Simulation summary

compound	symmetry	system	method	remark	result	experimental value
LiAg2Al	Fm-3m	-	optB88-vdW	-	cell volume per atom 15.8 Å³/atom	volume = 15.74 Å³/atom (diffraction)
CuZr	Pm-3m	+1.6% uniaxial strain along [110], other dimensions held	GGA-PBE	-	density of states within about 0.2 eV of the Fermi energy 1.279 states/eV per atom; average Fermi velocity 2.981 10⁵ m/s; spin polarisation of the electronic states near the Fermi level -8.81 %; highest spin moment of any atom 0.179 μB; E_strain 2.029 meV/atom; σ_uniaxial (tensile > 0) 2.544 GPa	-
Zn2SeS	P3m1	+1% [11-20] uniaxial strain	GGA-PBEsol	-	avg. transverse strain εT -0.295 %	-
ScAlN2	P4/mmm	+1.6% biaxial strain in (100), no Poisson relaxation	r2SCAN+D3(BJ)	-	E_strain 9.313 meV/atom; half-trace of the in-plane stress tensor (compression negative) 9.108 GPa	-
Ga2SbBr	Cm	-	PBE+D3	-	hole conductivity effective mass (directional harmonic mean) 0.720 m_e	-
MgCd3Zn3O7	Cm	+1.6% uniaxial strain along [001]	GGA-PBE	-	hole conductivity effective mass (directional harmonic mean) 0.263 m_e; E_strain 1.325 meV/atom; σ_uniaxial (tensile > 0) 2.078 GPa	-
Zr10Al6O	P-31m	-2.4% biaxial strain in the (11-20) plane	PET-MAD-S 1.6 (machine-learned potential)	-	E_strain 12.29 meV/atom; half-trace of the in-plane stress tensor (compression negative) -4.231 GPa	-
Pb2SnTiO6	P4mm	at 12 GPa	GW (G0W0@PBE)	-	theoretical energy band gap 3.51 eV	-
NbRu	P-6m2	-	GGA-PBEsol	-	crystal density 10.49 g cm⁻³; ⟨dNN⟩ 2.732 Å; lattice parameter a 2.851 Å; lattice parameter c 4.362 Å; ⟨dNN⟩ (Ru site, 12-fold coordination) 2.792 Å	-
NiMn	Amm2	at 5 GPa	rev-vdW-DF2	-	cell volume per atom 10.6 Å³/atom	NiMn (P4/mmm) at ambient pressure: volume = 11.89 Å³/atom (diffraction)
Li2TaNbO6	R-3	-	GGA-PBE	-	theoretical lowest direct bandgap 3.026 eV	-
tetragonal TlInSe2	I4/mcm	-	GGA-PBEsol	without LO-TO splitting	ω_max(Γ) 229 cm-1	-
MgZnGeO4	Imma	-	MACE-MPA-0 (machine-learned potential)	-	cell volume per atom 11.0 Å³/atom	-
Ti	Im-3m	-	r²SCAN	-	cell volume per atom 17.2 Å³/atom	volume = 17.68 Å³/atom (298 K, diffraction)
Mg3ZnSe4	Cmmm	-	revPBE	doubtful: it includes the strain energy of another functional's geometry	formation enthalpy -1.03 eV/atom	-
Pt3Fe	Pm-3m	same cell size and shape as Co3Fe	r²SCAN	-	total magnetic moment per atom 1.00 μB per atom	unstrained Pt3Fe (disordered fcc, Fm-3m): saturation moment per atom = 1 μB (disordered by cold working, low temperature)
Ba2HfZrO6	P4/mmm	biaxially strained by -1.6% in the (110) plane	GGA-PBEsol	without LO-TO splitting	ω_max(Γ) 792 cm-1	-
In2SeS	P-6m2	-	PBE+D3(BJ)	-	cell volume per atom 27.8 Å³/atom	-
LaLuO3	C2/m	+1% [100] uniaxial strain	GGA-PBEsol	-	CBM effective mass 1.18 m_e	-
PtPdS4	-	sheet, isotropic in-plane strain of +3%	r²SCAN	-	electron affinity 5.39 eV	-
Mo4FeS8	F-43m	-	PET-OMat-S (machine-learned potential)	-	cell volume per atom 18.0 Å³/atom	-
BaSrPb2O6	Fm-3m	-	MACE-MPA-0 (machine-learned potential)	-	longitudinal sound velocity vl (polycrystalline) 4.829 km s⁻¹; speed of sound (shear waves, polycrystal) 2.687 km s⁻¹; Debye temperature ΘD from the average sound velocity 352.7 K	-
ZnSiN2	P3m1	+1% [0001] uniaxial strain	GGA-PBEsol	-	cell volume per atom 10.5 Å³/atom	-
α-CsPbBr3	-	-	GGA-PBEsol	-	cell volume per atom 40.7 Å³/atom	volume = 40.45 Å³/atom (diffraction)